DFT results

When CrZnF6 (#148) is calculated with PBEsol, the mean atomic volume is 12.2 Å3/atom.
When ScGeSbSe4 (R3m) is calculated with LDA, the lowest optical phonon frequency at Γ (imaginary shown as negative) is 44.42 cm-1.
When In2CdSr3 (#123) is calculated with rev-vdW-DF2, the mean density of states in a window of roughly ±0.2 eV centred on E_F is 0.636 states/eV per atom.
When BeZnS2 (Pmn21) is calculated with LDA, the formation energy from the elements is -1.03 eV atom⁻¹.
When InGd2CaS (#123) is calculated with MS0 (remark: not the ground state), the mean atomic volume is 29.0 Å3/atom.
We ran PET-OMat-S (machine-learned potential) on AlPd (#59) and found that its lowest optical phonon frequency at Γ (imaginary shown as negative) is 75.90 cm-1.
When OsGaIn (I4mm) is calculated with HSE03, the theoretical bandgap energy is 0.00 eV.
When NiCoBaSb2 (#119) is calculated with HSE06 (remark: doubtful: it relaxed to a cell whose proportions differ from the given one's by over 8%), the formation energy from the elements is -0.58 eV atom⁻¹.
When Ir2MnTa (#119) is calculated with PET-OMat-S (machine-learned potential) (remark: not the ground state), the mean atomic volume is 14.9 Å3/atom.
When AlLuY2S6 (#146) is calculated with r²SCAN, the lowest optical phonon frequency at Γ (imaginary shown as negative) is 89.22 cm-1, the mean high-frequency relative permittivity is 5.994, the polarization-averaged long-wavelength refractive index is 2.448 and the extraordinary minus ordinary refractive index is -0.017.
When K2Mg2SbBi (#99) is calculated with r²SCAN, the formation energy from the elements is -0.68 eV atom⁻¹.
When CaNiGa2 (Cmcm) (on the lattice of CaZnGa2) is calculated with r²SCAN, the electron-phonon coupling strength λ is 0.630 and the electron MFP at room temperature is 4.517 nm.
We ran HSE06 on VZrHf2N4 (#187) (lattice fixed to that of Hf2ZrTiN4) and found that its mean density of states in a window of roughly ±0.2 eV centred on E_F is 0.431 states/eV per atom.
We ran PBEsol+DMFT on Mn2P (I4/mcm) (+3.6% shear strain between [001] and [110]) and found that its theoretical bandgap energy is 0.00 eV. Experimentally, unstrained Mn2P (P-62m) has a band gap of 0 eV (a metal, no gap).
When SrSnSe2 (Cm) is calculated with r²SCAN, the mean atomic volume is 30.0 Å3/atom.
We ran r²SCAN on aluminum nitride (AlN) (#194) and found that its crystallographic density D_x is 4.045 g/cm3, its average distance from each atom to its closest neighbor is 2.035 Å, its cell parameter a is 2.833 Å, its c lattice constant is 4.841 Å and its minimum distance from Al to any other atom is 2.035 Å. Experiment gives AlN (hexagonal, P63mc) a density of 3.25 g/cm³ (293 K).
We ran r²SCAN on nickel orthosilicate (Ni2SiO4) (#227) (+1.5% biaxial strain parallel to (111)) and found that its magnetization M is 0.57 μ_B/atom.
When VSeCl (#12) (lattice fixed to that of VSCl) is calculated with rVV10, the magnetization M is 0.12 μ_B/atom.
When NaBaSF (P4/nmm) (+3.6% uniaxial strain along [001], other dimensions held) is calculated with r²SCAN, the average distance from each atom to its closest neighbor is 2.729 Å, the minimum first-shell distance around Ba is 2.662 Å and the maximum first-shell Ba–neighbour separation r_max is 2.662 Å.
When Fe3TiZr2 (#166) is calculated with LDA (remark: doubtful: the result may owe much to the strain of another method's geometry), the max. atomic spin moment m_s is 1.381 Bohr magnetons.
When CoIrV (#194) (-1.5% biaxial strain parallel to (0001)) is calculated with SG4, the mean density of states in a window of roughly ±0.2 eV centred on E_F is 0.729 states/eV per atom, the strain energy per atom is 12.21 meV per atom and the mean in-plane stress σ_∥ (positive = tensile) is -10.74 GPa.
We ran HSE06+D3(BJ) on Pt2Se3Te (P3m1) (-1% uniaxial strain along [1-100]) and found that its theoretical bandgap energy is 0.00 eV.
When cubic lanthanum aluminate (#221) is calculated with HSE06, the theoretical bandgap energy is 4.86 eV. Experiment gives LaAlO3 (perovskite, R-3c) a band gap of 5.6 eV.
We ran Stillinger-Weber (force field) on ZnCd3SeTe3 (#25) (remark: without LO-TO splitting) and found that its maximum zone-center phonon frequency (no LO-TO splitting) is 261 cm-1.